DFT results

Compound & Symmetry & Case & Method & Remark & Result & lab value \\
\hline
PbTa$_{2}$SiC$_{2}$Ge$_{2}$ & P2, no. 3 & - & PBE & - & mean Si–neighbor distance (2 nearest neighbors) 1.889 angstrom; mean Ta–neighbor distance (2 nearest neighbors) 2.031 angstrom & - \\
PtS & P42/mmc & Cl substituting for S, under -0.75% of biaxial strain in the (001) plane, 1 in 16 & PBEsol & - & lattice parameter a 3.449 angstrom; c-axis lattice parameter 6.147 angstrom; mean dopant–neighbour distance over the 4 closest atoms 2.386 angstrom; per-atom volume change ΔV/V$_{0}$ 0.670 % & - \\
nickel(II) telluride & R$\bar{3}$m, no. 166 & - & LDA & - & calculated E$_{gap}$ 0.00 eV & - \\
tetragonal YBa$_{2}$Cu$_{3}$O$_{6}$ & - & C at the O position (C$_{\mathrm{O}}$) (6-fold site), 8.33% C substitution & PBE & - & near-Fermi-level density of states (DOS, window half-width ≈ 0.4 eV) 0.175 states/eV per atom & - \\
HfZrS$_{2}$Te$_{2}$ & Pm, no. 6 & two-dimensional (2D) nanosheet, 2 monolayers & rev-vdW-DF2 & - & near-Fermi-level density of states (DOS, window half-width ≈ 0.2 eV) 0.203 states/eV per atom & - \\
1T-titanium disulfide & - & neutral missing Ti atom (v$_{\mathrm{Ti}}$), (0001)-oriented, in-plane biaxial strain of +1.5%, supercell size 27 atoms & vdW-DF-cx & - & near-Fermi-level density of states (DOS, window half-width ≈ 0.4 eV) 0.397 states/eV per atom & - \\
H$_{2}$Al$_{2}$SO$_{3}$ & - & neutral missing S atom (v$_{\mathrm{S}}$) in a sheet, supercell size: 32 atoms & PBEsol & - & calculated largest spacing between adjacent energy levels near the Fermi level 2.992 eV; calculated electronic gap between occupied and empty levels 2.992 eV & - \\
TaSi$_{5}$Ge$_{6}$ & P$\bar{4}$m2, no. 115 & neutral Ta self-interstitial (Ta$_{\mathrm{i}}$), 24 atoms per supercell, pure elements as reference & PBEsol & - & E$_{form}$ -0.58 eV & - \\
SrPbZrTiO6 & I-4 & (100) surface, 11.4 Å film & MACE-MPA-0 (machine-learned potential) & - & γ$_{surf}$ 0.79 J/m2 & - \\
Mo2AsP & Pmn21 & (100) surface, 6.5 Å film & PBEsol & - & nearest-neighbor distance averaged over all atoms 2.394 angstrom; film thickness measured between the outermost atomic centers 5.051 angstrom; minimum interatomic distance 2.302 angstrom & - \\
silver phosphate & P$\bar{4}$3n, no. 218 & - & PBEsol & - & volume per atom 13.3 A^3/atom & volume = 13.68 Å³/atom (diffraction) \\
ordered ZnS$_{0.875}$Te$_{0.125}$ & P3m1, no. 156 & Ga at the Zn position (Ga$_{\mathrm{Zn}}$) (site 6 of 8), 12.5% Ga substitution & PBEsol & doubtful & lattice parameter a 3.917 angstrom; c-axis lattice parameter 24.96 angstrom; mean dopant–neighbour distance over the 4 closest atoms 2.360 angstrom; per-atom volume change ΔV/V$_{0}$ 2.433 % & - \\
ordered Hf$_{1.5}$Zr$_{0.5}$Ga & Fmm2, no. 42 & - & r²SCAN & - & mean Hf–neighbor distance (5 nearest neighbors) 2.867 angstrom & - \\
ordered Mg$_{0.8}$Cd$_{0.2}$O & Immm, no. 71 & (010) slab, 4.4 Å thick & PBEsol & - & conduction band minimum below the vacuum level 2.95 eV & - \\
CdSnCl$_{4}$ & C2/m, no. 12 & two-dimensional (2D) nanosheet, 1L & LDA & - & conduction band minimum below the vacuum level 4.10 eV & - \\
RbMnSb & P4/nmm, no. 129 & (100) slab, 4.6 Å thick & PBEsol & not the ground state & E$_{vac}$ − E$_{F}$ 2.07 eV & - \\
Li5NCl2 & R-3m & (11-20) surface, 5.4 Å film & r²SCAN+D3(BJ) & - & conduction band minimum below the vacuum level 1.22 eV & - \\
rock-salt barium oxide & Fm$\bar{3}$m, no. 225 & neutral missing O atom (v$_{\mathrm{O}}$), supercell size: 32 atoms & r²SCAN & doubtful: the moment doesn't fit the electron count, so bands are partly filled on this k-mesh & net magnetic moment of the simulation cell (spin only) 1.727 μ_B; largest single-site spin moment (m$_{max}$) 0.031 μ_B & - \\
ZrTi$_{2}$N$_{3}$ & P$\bar{3}$m1, no. 164 & neutral missing Zr atom (v$_{\mathrm{Zr}}$), supercell size: 24 atoms & WC & - & near-Fermi-level density of states (DOS, window half-width ≈ 0.4 eV) 0.363 states/eV per atom & - \\
TiVMnFe & P4mm & (110) surface, 4.1 Å film & PBEsol & doubtful & E$_{vac}$ − E$_{F}$ 4.49 eV & - \\
Pb$_{2}$HfTiO$_{6}$ & P4mm, no. 99 & neutral missing O atom (v$_{\mathrm{O}}$) (next to 1 Ti), 40 atoms per supercell, pure elements as reference & r²SCAN+rVV10 & doubtful: it includes the strain energy of another functional's geometry & E$_{form}$ 5.58 eV & - \\
CsGeBr$_{2}$Cl & Cm, no. 8 & (010) slab, 12.0 Å thick & rSCAN & doubtful: it includes the strain energy of another functional's geometry & γ$_{surf}$ 0.09 J/m2 & - \\
Mg4SiGe & P4/mmm & - & PET-MAD-S 1.6 (machine-learned potential) & - & elastic Debye temperature θ$_{D}$ 509.3 K & - \\
Na2Au & I4/mcm & W substituting for Na, 1 in 16 & r²SCAN+D3(BJ)-ATM & - & near-Fermi-level density of states (DOS, window half-width ≈ 0.4 eV) 0.354 states/eV per atom & - \\
Cd$_{2}$SnSe$_{3}$ & P$\bar{3}$m1, no. 164 & Li at the Sn position (Li$_{\mathrm{Sn}}$), 1 of 4 replaced & PBE & - & near-Fermi-level density of states (DOS, window half-width ≈ 0.4 eV) 0.162 states/eV per atom & - \\
cadmium diarsenide & I4$_{1}$22, no. 98 & Se at the As position (Se$_{\mathrm{As}}$), 25% Se substitution & r²SCAN & - & c-axis lattice parameter 5.033 angstrom; mean dopant–neighbour distance over the 4 closest atoms 2.699 angstrom; per-atom volume change ΔV/V$_{0}$ 2.297 % & - \\
lithium gallium selenide & I$\bar{4}$2d, no. 122 & Zn at the Li position (Zn$_{\mathrm{Li}}$), 1 of 8 replaced & r²SCAN & - & lattice parameter a 5.869 angstrom; c-axis lattice parameter 10.95 angstrom; mean dopant–neighbour distance over the 4 closest atoms 2.478 angstrom; per-atom volume change ΔV/V$_{0}$ 1.039 % & - \\
Ti$_{4}$Ni$_{4}$Ge$_{2}$PtSi & Pm, no. 6 & - & SevenNet-l3i5 (machine-learned potential) & - & alloy formation enthalpy from the Pmn21 parent compounds Ti$_{2}$Ni$_{2}$GeSi and Ti$_{2}$Ni$_{2}$GePt 9.552 meV/atom & - \\
MnP-type nickel monosilicide & Pnma, no. 62 & (100) slab, 7.7 Å thick & PBE & doubtful: it includes the strain energy of another functional's geometry & γ$_{surf}$ 2.24 J/m2 & - \\
orthorhombic MnCoSi & Pnma & (010) surface, 7.2 Å film & PBEsol & - & γ$_{surf}$ 2.72 J/m2 & - \\
Li7Sn2 & Cmmm & neutral Li-on-Sn antisite (next to 13 Li and 1 Sn), 36-atom cell, Li-rich & PBEsol & - & E$_{form}$ -0.24 eV & - \\
aluminum niobate & Pbcn, no. 60 & (010) slab, 5.6 Å thick & revPBE & doubtful: it includes the strain energy of another functional's geometry & γ$_{surf}$ 0.60 J/m2 & - \\